DFT results

Formula, Space group, System, Method, Result, lab value
C18H16Cl2N4Pd, P-1, -, HSE06+D3, unit-cell edge length a 7.058 Å; cell parameter along the b axis 7.829 Å; unit cell dimension c 9.551 Å; calculated density 1.776 g/cm^3; ⟨dNN⟩ 1.202 Å; minimum first-shell coordination distance d_min of Cl 2.300 Å, "a = 7.166, b = 7.916, c = 9.529 Å (293 K, X-ray diffraction, on the paper's own axes)"
Mg2SiS4, P-3m1, -, r2SCAN meta-GGA, unit-cell edge length a 7.354 Å; unit cell dimension c 5.943 Å; calculated density 2.445 g/cm^3; ⟨dNN⟩ 2.261 Å, -
Mg3Hg2SeTe4, "R3m, No. 160", -, HSE06 hybrid DFT, unit-cell edge length a 4.539 Å; unit cell dimension c 55.31 Å; calculated density 5.368 g/cm^3; ⟨dNN⟩ 2.761 Å; minimum first-shell coordination distance d_min of Mg 2.689 Å; distance from Mg to its farthest first-shell neighbor 2.809 Å, -
Mg5Zn, "Amm2, No. 38", +3% biaxial strain parallel to (100), r2SCAN meta-GGA, unit-cell edge length a 4.889 Å; cell parameter along the b axis 3.265 Å; unit cell dimension c 16.34 Å; calculated density 2.380 g/cm^3; ⟨dNN⟩ 3.051 Å; minimum first-shell coordination distance d_min of Mg 3.026 Å, -
TiRuSi, "Pnma, No. 62", "ε_[010] = +2%, uniaxial", r2SCAN meta-GGA, unit-cell edge length a 6.119 Å; cell parameter along the b axis 4.057 Å; unit cell dimension c 7.019 Å; calculated density 6.747 g/cm^3; ⟨dNN⟩ 2.493 Å; minimum first-shell coordination distance d_min of Ru 2.389 Å, -
MgCdCo2Ni2In2, "P-4m2, No. 115", at 4 GPa, DFT (PBEsol), unit-cell edge length a 4.265 Å; unit cell dimension c 6.103 Å; calculated density 8.998 g/cm^3; ⟨dNN⟩ 2.614 Å; minimum first-shell coordination distance d_min of Ni 2.606 Å; distance from Ni to its farthest first-shell neighbor 2.638 Å, -
BaSr3Pd, "I4mm, No. 107", -, r2SCAN meta-GGA, unit-cell edge length a 6.147 Å; unit cell dimension c 12.69 Å; calculated density 3.510 g/cm^3; ⟨dNN⟩ 3.042 Å, -
SrN6, "P2_1/m, No. 11", "ε_[100] = +1%, uniaxial", r2SCAN meta-GGA, unit-cell edge length a 5.357 Å; cell parameter along the b axis 4.024 Å; unit cell dimension c 9.431 Å; calculated density 2.838 g/cm^3; ⟨dNN⟩ 1.394 Å; minimum first-shell coordination distance d_min of Sr 2.702 Å, unstrained SrN6 (Fddd): density 2.73 g/cm³